Computed values

When Co9U4Ce2B4 (space group P6/mmm, No. 191) is calculated with r2SCAN (remark: the magnetic order is undecided), the net magnetic moment is 0.02 μB per atom.
We ran PBE on HfCs2Te3 (space group Cmcm, No. 63) (no spin) and found that its density is 4.91 g/cm³ and its cohesive energy is 3.55 eV/atom.
We ran r2SCAN on CdCuPS4 (space group I-4, No. 82) and found that its net magnetic moment is 0.00 μB per atom.
We ran r2SCAN on LiCuRu2O6 (space group Immm) (remark: the magnetic order is undecided) and found that its net magnetic moment is 0.40 μB per atom.
We ran PBE on BaLiK2Cl5 (space group I4/mcm, No. 140) and found that its theoretical least direct gap is 5.29 eV.
We ran r²SCAN+U on CoCsO2 (space group C2/c, No. 15) and found that its largest atomic moment is 2.64 μB, its magnetisation is 0.00 T and its lead of parallel spins over the best other order is -9 meV per magnetic atom. When it is measured, the ordered moment is 3.09 μB (for Co, at 2 K, by neutron diffraction, on a powder).
When Na3Al2P3O12 (space group Cc, No. 9) is calculated with HSE06, the theoretical band gap is 7.10 eV.
When Mn2O3 (space group R-3c, No. 167) is calculated with a learned potential, which relaxed it where DFT didn't, the volume, as a learned potential alone relaxes it is 9.98 Å³ per atom, the formation energy, as a learned potential alone relaxes it is -1.956 eV per atom and the energy above rivals, as a learned potential alone relaxes it is 84 meV per atom.